{"compound": "tetragonal scheelite BiVO4", "space_group": "I41/a", "system": "neutral O vacancy", "method": "r²SCAN", "net magnetic moment of the vacancy supercell relative to the pristine supercell [μB]": 2}
{"compound": "stannite CdCu₂GeTe₄", "method": "r2SCAN+rVV10", "elongation of the Wulff shape": 1, "flatness of the equilibrium crystal habit": 1.14, "mean specific surface energy of the Wulff polyhedron [J m⁻²]": 0.51, "E_f of a 5 nm nanoparticle [eV/atom]": -0.086, "Wulff crystal sphericity": 0.95}
{"compound": "Ga₂Ag₂Se₃S", "space_group": "#5", "system": "substitutional Bi on the Se site", "method": "r2SCAN, against HSE06's band edges", "donor ionization energy [eV]": 1.20, "acceptor charge transition level referenced to the VBM [eV]": 1.31, "trap depth of the deepest defect level, relative to the nearest band edge [eV]": 0.45, "defect PL peak position [eV]": 1.05, "classical carrier capture barrier ΔE_b [eV]": 1.02}
{"compound": "Sc8ReAu2", "space_group": "C2/m", "method": "r²SCAN", "formation enthalpy [eV/atom]": -0.4}
{"compound": "CoTaB", "space_group": "#189", "method": "r²SCAN", "maximum local moment m_max [μB]": 1.14, "saturation magnetic polarisation J_s [T]": 0.00, "magnitude of the spin polarization at the Fermi level [%]": 0.00, "energy advantage of parallel spin alignment over the best alternative arrangement [meV per magnetic atom]": -50}
{"compound": "Ca2PbSnTe4", "space_group": "P4/mmm", "method": "HSE06", "computed direct gap E_g^dir [eV]": 0.75}
{"compound": "lead nickelate", "space_group": "#161", "method": "r²SCAN", "elongation of the Wulff shape": 1, "flatness of the equilibrium crystal habit": 1.15, "proportion of the equilibrium particle surface occupied by the dominant facet type [%]": 31, "mean specific surface energy of the Wulff polyhedron [J m⁻²]": 1.005, "E_f of a 5 nm nanoparticle [eV/atom]": -0.984, "Wulff crystal sphericity": 0.95}
{"compound": "Ni₂ZrSi₂(103)", "space_group": "#139", "method": "r²SCAN", "remark": "on (103), N next to Zr, H to Ni and Zr", "E_a(NH₃* dissociation, r2SCAN) [eV]": 1.32, "E_a(NH₃(g) dissociative adsorption, r2SCAN) [eV]": 0.20, "r2SCAN transition-state energy for NH₃ dissociation [eV]": 0.203}
{"compound": "CdHgO₂", "space_group": "#12", "method": "r²SCAN", "magnetization M [μB/atom]": 0.0}
{"compound": "CoTa₂Si₂", "space_group": "#12", "method": "LDA", "cell volume per atom [Å^3/atom]": 14}
{"compound": "Rb2CdGeSe4", "space_group": "I-42m", "system": "start: r²SCAN", "method": "G0W0 from r2SCAN", "minimum over k of E_c(k) − E_v(k) in r2SCAN-based G0W0 [eV]": 3.59, "difference between the direct and fundamental band gaps (G0W0 from r2SCAN) [eV]": 0.07}
{"compound": "brucite Mg(OH)2", "space_group": "P-3m1", "lab value": "formation enthalpy -924.8 kJ/mol (298.15 K, assessed experimental reference value)", "method": "r2SCAN+rVV10", "formation enthalpy [eV/atom]": -1.9}
{"compound": "yttrium orthovanadate", "space_group": "#141", "method": "r²SCAN", "self-trapped electron level depth [eV]": 1.28, "electron self-trapping energy [eV]": 0.39}
{"compound": "V₁₅AsP₆₄", "space_group": "#5", "method": "r²SCAN", "formation enthalpy [eV/atom]": -0.4}
{"compound": "lithium copper vanadate", "space_group": "#74", "method": "a learned potential, on slabs that it relaxed and DFT didn't", "⟨γ⟩_Wulff (MLIP-relaxed slabs, not DFT-relaxed) [J m⁻²]": 0.818, "area fraction of the dominant facet family in the Wulff shape (MLIP-relaxed slabs, no DFT relaxation) [%]": 43, "Wulff shape flatness (MLIP-relaxed slabs, no DFT relaxation)": 1.56, "equilibrium morphology elongation (slabs optimised with an ML potential, not with DFT)": 1.15, "sphericity of the equilibrium crystal shape from slabs relaxed with a machine-learning potential rather than DFT": 0.86}
{"compound": "Cr₂V₂C₃", "space_group": "#12", "method": "r²SCAN", "maximum local moment m_max [μB]": 1.39, "saturation magnetic polarisation J_s [T]": 0.00, "magnitude of the spin polarization at the Fermi level [%]": 0.00, "energy advantage of parallel spin alignment over the best alternative arrangement [meV per magnetic atom]": -46}
{"compound": "TiLa₂N₃", "space_group": "#15", "method": "r²SCAN", "computed bandgap energy [eV]": 0.0}
{"compound": "Ag₂Te₄O₁₁", "space_group": "#2", "method": "r²SCAN", "formation enthalpy [eV/atom]": -0.9}
{"compound": "NiAs-type zirconium monotelluride(101̄2)", "space_group": "#194", "method": "r²SCAN", "electron work function [eV]": 3.7}
{"compound": "Th₅As₄Se(103)", "space_group": "#71", "method": "r2SCAN+rVV10", "electron work function [eV]": 3.0}
{"compound": "MgLa₂O₄", "space_group": "#64", "method": "r²SCAN", "formation enthalpy [eV/atom]": -3.4}
{"compound": "Hf₁₆CrBa₁₅O₄₈", "space_group": "#107", "method": "r2SCAN0", "formation enthalpy [eV/atom]": -3.7}
{"compound": "Sc₅GeTe₄(001)", "space_group": "#87", "method": "r2SCAN+rVV10", "electron work function [eV]": 3.4}
{"compound": "AlZr₂N(101̄0)", "space_group": "#194", "method": "the study of adsorption in HSE06+D4 (starting from r2SCAN's structures)", "hydrogen adsorption energy E_ads at the HSE06-D4 level [eV]": -1.04}